crystal & symmetry & case & expt. & theory & remark & result \\
\hline
orthorhombic Th$_{3}$SiC & Cmcm & - & - & GGA-PBEsol & - & net magnetization 0.00 μ_B/atom \\
hexagonal Ga$_{4}$Ni$_{6}$Y & P$\bar{6}$m2 & - & - & r2SCAN meta-GGA & - & net magnetization 0.00 μ_B/atom \\
tetragonal Tl$_{7}$Pd$_{17}$ & P4/mmm & (101) facet & - & r2SCAN meta-GGA & on (101), O next to Pd and Tl, H to Pd & r²SCAN barrier height E$_{b}$ for dissociative chemisorption of gaseous H$_{2}$O 0.64 eV; r2SCAN activation energy for dissociation of adsorbed H$_{2}$O 1.02 eV; r2SCAN transition-state energy for H$_{2}$O dissociation 0.64 eV; r²SCAN co-adsorption energy of adjacent H$_{2}$O fragments -0.24 eV \\
rhombohedral CH$_{4}$S$_{6}$ & R3 & - & - & r2SCAN+rVV10 & - & calculated electronic band gap 1.93 eV \\
orthorhombic SnO$_{2}$ & Pnma & - & SnO2 (P42/mnm): volume 11.92 Å³/atom (diffraction) & r2SCAN+rVV10 & - & volume per atom 12.5 A^3/atom \\
tetragonal Sc$_{4}$HfSiO$_{20}$As$_{4}$ & I4$_{1}$/a & - & - & r2SCAN meta-GGA & - & net magnetization 0.00 μ_B/atom \\
orthorhombic K$_{2}$TeOF$_{4}$ & Cmcm & - & - & G0W0 from r2SCAN (with r2SCAN's spin-orbit coupling added) & - & calculated direct bandgap E$_{g}$,dir (G0W0 with SOC) 8.28 eV; calculated G0W0+SOC direct–fundamental gap difference 0.07 eV \\
tetragonal InPt$_{7}$Nd$_{12}$ & I4/mcm & - & - & r2SCAN meta-GGA & - & bulk modulus 72 GPa \\